{"formula": "GePb10C", "sg": "P3m1", "xc": "HSE06 hybrid DFT", "calculated electronic band gap [eV]": 0.0}
{"formula": "BiNbO4", "sg": "C2/c, No. 15", "experiment": "BiNbO4 (phase not stated): band gap 3.5 eV", "xc": "RS-DDH", "calculated electronic band gap [eV]": 3.8}
{"formula": "Bi2Ti4O11", "sg": "C2/m, No. 12", "case": "-0.5% axial strain in the [010] direction", "experiment": "unstrained Bi2Ti4O11 (monoclinic, C2/c): optical gap 3.24 eV (powder, UV-Vis diffuse reflectance)", "xc": "HSE12", "calculated electronic band gap [eV]": 4.0}
{"formula": "Ni4Ag", "sg": "C2/m, No. 12", "xc": "r2SCAN meta-GGA", "calculated electronic band gap [eV]": 0.0}
{"formula": "1T-TiTe2", "sg": "P-3m1, No. 164", "case": "+0.5% axial strain in the [1-100] direction", "experiment": "unstrained TiTe2 (P-3m1): band gap 0 eV (metallic, no gap)", "xc": "SCAN+rVV10", "calculated electronic band gap [eV]": 0.0}
{"formula": "ordered Ti3Mo0.5W0.5Ge2", "sg": "C2/m, No. 12", "xc": "HSE12s", "calculated electronic band gap [eV]": 0.0}
{"formula": "ordered Ga0.75Al0.25As", "sg": "Cm, No. 8", "case": "in the Ga3AlP4 lattice", "experiment": "Ga0.75Al0.25As (alloy, F-43m): band gap 1.81 eV (film, 300 K, direct, reflectivity)", "xc": "PBE0", "calculated electronic band gap [eV]": 1.2}
{"formula": "Al6PAs2Sb3", "sg": "P3m1", "case": "-0.75% biaxial strain in the (0001) plane", "xc": "DFT (PBEsol)", "calculated electronic band gap [eV]": 0.3}
{"formula": "HfZrSnC", "sg": "P-6m2, No. 187", "xc": "optB88-vdW", "calculated electronic band gap [eV]": 0.0}
{"formula": "In2GaTeSe2", "sg": "P3m1, No. 156", "xc": "DFT-LDA", "calculated electronic band gap [eV]": 0.2}
{"formula": "Mg2Pd", "sg": "I4/mmm, No. 139", "xc": "r2SCAN meta-GGA", "calculated electronic band gap [eV]": 0.0}
{"formula": "Tl2H2I3Br", "sg": "Fmm2, No. 42", "case": "-1% biaxial strain parallel to (001)", "xc": "HSE06 hybrid DFT", "calculated electronic band gap [eV]": 2.8}
{"formula": "ordered Cs0.5Na0.5MgSb", "sg": "P4mm, No. 99", "xc": "HSE06 hybrid DFT", "calculated electronic band gap [eV]": 1.4}
{"formula": "KCu3O2", "sg": "P2, No. 3", "xc": "N12", "calculated electronic band gap [eV]": 1.1}
{"formula": "TaW3", "sg": "Immm, No. 71", "case": "-1% biaxial strain parallel to (001)", "xc": "r²SCAN+SOC", "calculated electronic band gap [eV]": 0.0}
{"formula": "MgYNiCu", "sg": "F-43m, No. 216", "xc": "HSE06 hybrid DFT", "calculated electronic band gap [eV]": 0.0}